Calculated properties

Gd$_{2}$B$_{3}$C$_{2}$ (100) surface [Cmmm], 8.5 Å film; HSE06 hybrid DFT; magnetic moment 2.1 μ_B/atom
Pd-Sn compound Pd$_{5}$Sn [Cmmm]; r2SCAN meta-GGA; DOS within ~0.2 eV of E$_{F}$ 0.568 states/eV per atom
ScInSe$_{2}$ (scandium indium selenide) [R3m]; r2SCAN+SOC (remark: doubtful: it includes the strain energy of another functional's geometry); enthalpy of formation -1.4 eV/atom
Pb$_{4}$SnS$_{2}$Se$_{3}$ [Cm]; sX-LDA; theoretical band gap E$_{g}$ 0.3 eV
avogadrite (KBF$_{4}$) [Pnma]; r2SCAN meta-GGA; theoretical E$_{g}$^dir 9.259 eV
LaCr2Ge2C [P4/mmm]; HSE06 hybrid DFT (remark: doubtful); magnetic moment 0.7 μ_B/atom
Ti-Au compound TiAu$_{2}$ [I4/mmm], (101) facet, 6.3 Å film; r2SCAN+D3(BJ)-ATM; magnetic moment 0.4 μ_B/atom
GaAl$_{4}$PSb$_{4}$ [Cm], neutral point defect $\mathrm{V_{Al}}$ (next to 1 P and 3 Sb), 30-atom cell; TASK; theoretical widest DOS gap near the Fermi level E$_{F}$ 0.801 eV; theoretical highest occupied to lowest unoccupied eigenvalue gap 0.000 eV
Cd$_{5}$Zn$_{3}$S$_{6}$Te$_{2}$ [R3m]; r2SCAN meta-GGA; theoretical highest occupied to lowest unoccupied eigenvalue gap 0.020 eV
Pd-Ni-Zn-In compound PdNiZnIn [F$\bar{4}$3m], (110) facet, 8.7 Å film; DFT (PBEsol); surface energy γ 1.2 J/m^2
ScTe [P63/mmc]; r2SCAN meta-GGA; volume per atom 25 Å³ per atom [measured: volume = 24.71 Å³/atom (293 K, diffraction)]
Ta-Nb compound Ta$_{2}$Nb$_{7}$ [C2/m], point defect $\mathrm{W_{Nb}}$ (site 1 of 4), 1 in 28; HSE06 hybrid DFT; DOS within ~0.4 eV of E$_{F}$ 1.107 states/eV per atom